Computed values

DFT (PBEsol) gives the (102) surface of Li5Zr6PtCu24 in P-4m2 a specific surface energy of 1.78 J/m2. r²SCAN+rVV10 gives PaCl₅ in C2/c an average volume per atom of 29.9 Å3/atom. In the lab, it shows a volume of 30.38 Å³/atom (diffraction). r²SCAN+rVV10 gives MgLiSb in P4₂/mmc a computed band gap of 1.39 eV. r2SCAN meta-GGA gives the (0001) surface of TiAlO₃ in R3̄ a specific surface energy of 1.32 J/m2. r²SCAN+U gives the (211) surface of pyrochlore V₂Lu₂O₇ in Fd3̄m (on: anion) an anion-site hydrogen adsorption energy ΔE_ads of -1.04 eV. r²SCAN+rVV10 gives Zr2N2Te in P63/mmc a bulk elastic modulus of 145 GPa. r²SCAN+rVV10 predicts that CuLi₂Rb₃Sb₂ in R3̄m has an E_form of -0.44 eV atom⁻¹. r²SCAN+rVV10 gives PdLiH in P4/mmm a total magnetic moment per atom of 0.00 Bohr magnetons per atom.